Calculations on GaP with DFT (PBE) yield an optical permittivity ε_opt of 10.6. Experimentally, GaP (F-43m) has an electronic permittivity of 9.1 (300 K). With r2SCAN with independent particles and HSE06's gap, we obtain for T′-Nd2CuO4 (space group I4/mmm) (on the r2SCAN structure) an optical permittivity ε_opt of 5.07. With RPBE, we obtain for YAP (YAlO3) an optical permittivity ε_opt of 4.11. Experiment gives YAlO3 (Pnma) an electronic permittivity of 3.677 (orthorhombic distorted perovskite (Pbnm), single crystal, along a, 300 K, spectroscopic ellipsometry). Calculations on NaCl-type NaBr (structure from r2SCAN with the rVV10 vdW correction) with DFT (r2SCAN) yield an optical permittivity ε_opt of 2.75. Experimentally, it has an electronic permittivity of 2.62 (NaCl type). With hybrid DFT (HSE06), we obtain for tetragonal spinel LiZnNbO4 (space group P4322) an optical permittivity ε_opt of 3.90. Calculations on CdCl2-type NiCl2 with hybrid DFT (HSE06) yield an optical permittivity ε_opt of 3.10. Calculations on Pb5(PO4)3Cl (space group P63/m) with r2SCANh yield an optical permittivity ε_opt of 3.95. Calculations on CsCl-type CsI (structure from r2SCAN with the rVV10 vdW correction) with r2SCAN+rVV10 with independent particles and r2SCAN+rVV10's gap yield an optical permittivity ε_opt of 3.50. Experiment gives CsI (Pm-3m) an electronic permittivity of 3.02. With PBE+D3, we obtain for Bi2Mo2O9 (space group P21/c) (remark: D3 may have made this false) an optical permittivity ε_opt of 5.38. With DFT-LDA, we obtain for LiNb3O8 (space group P21/c) an optical permittivity ε_opt of 5.77. Calculations on Bi2ZnB2O7 (space group Pba2) (geometry optimized with r2SCAN) with r2SCAN with independent particles and HSE06's gap yield an optical permittivity ε_opt of 4.16. With r2SCAN0, we obtain for langasite-type Sr3Ga3TaSi2O14 an optical permittivity ε_opt of 3.00. Calculations on alpha-Li3BO3 with PBE0 yield an optical permittivity ε_opt of 2.48. With BLYP, we obtain for alpha-LiZnPO4 an optical permittivity ε_opt of 2.64. Calculations on seligmannite PbCuAsS3 with B3LYP yield an optical permittivity ε_opt of 6.54. Calculations on LiCuVO4 (space group Imma) with hybrid DFT (HSE06) yield an optical permittivity ε_opt of 4.12. With B3LYP, we obtain for rock-salt MgS (space group Fm-3m) an optical permittivity ε_opt of 4.81. In the lab, it shows an electronic permittivity of 5.11 (rock-salt). With r2SCAN+rVV10 with independent particles and G0W0's gap, we obtain for NaCl-type RbI (structure from r2SCAN with the rVV10 vdW correction) an optical permittivity ε_opt of 2.61. Experimentally, it has an electronic permittivity of 2.61 (low temperature). With hybrid DFT (HSE06), we obtain for montebrasite (LiAl(PO4)(OH)) an optical permittivity ε_opt of 2.59. With B3LYP, we obtain for wurtzite ZnO (space group P63mc) an optical permittivity ε_opt of 3.78. In experiments on it, the electronic permittivity is 3.7 (optical frequencies). With r2SCAN+rVV10 with independent particles and G0W0's gap, we obtain for ZnTe (space group F-43m) (on the r2SCAN+rVV10 structure) an optical permittivity ε_opt of 7.08. As measured, it has an electronic permittivity of 7.28 (300 K). With HSEsol, we obtain for trigonal Se (space group P3221) an optical permittivity ε_opt of 8.71. In experiments on it, the electronic permittivity is 8 (in the basal plane, 298 K, crystalline). Calculations on alpha-SnSe (space group Pnma) with revPBE+D3 yield an optical permittivity ε_opt of 24.8. When it is measured, the electronic permittivity is 18 (single crystal, along b, 295 K, far-infrared reflectance). Calculations on Li2GeO3 (space group Cmc21) with HSEsol yield an optical permittivity ε_opt of 2.79. Calculations on α-NbO2 with revPBE yield an optical permittivity ε_opt of 11.9. In experiments on it, the electronic permittivity is 7.2 (low-temperature phase (distorted rutile), in the basal plane, 298 K, IR reflectance oscillator fit). With r2SCAN+D3, we obtain for ceria (CeO2) (space group Fm-3m) an optical permittivity ε_opt of 6.91. When it is measured, the electronic permittivity is 5.31 (fluorite). Calculations on BaZnF4 (space group Cmc21) with hybrid DFT (HSE06) yield an optical permittivity ε_opt of 2.29. With DFT (PBEsol), we obtain for BaNd2Ti3O10 (space group P21/m) (remark: it relaxed far from the starting structure) an optical permittivity ε_opt of 5.39. Calculations on wolframite-type MgWO4 (space group P2/c) with PBE+D3 yield an optical permittivity ε_opt of 4.37. Calculations on yttrium gallium garnet (Y3Ga5O12) with HSEsol yield an optical permittivity ε_opt of 3.68. Experimentally, it has an electronic permittivity of 3.72 (garnet). With PBE+D3, we obtain for rutile SnO2 an optical permittivity ε_opt of 4.73. Experiment gives it an electronic permittivity of 3.92 (rutile, low temperature). With DFT (PBE), we obtain for Na2W2O7 (space group Cmce) an optical permittivity ε_opt of 3.17.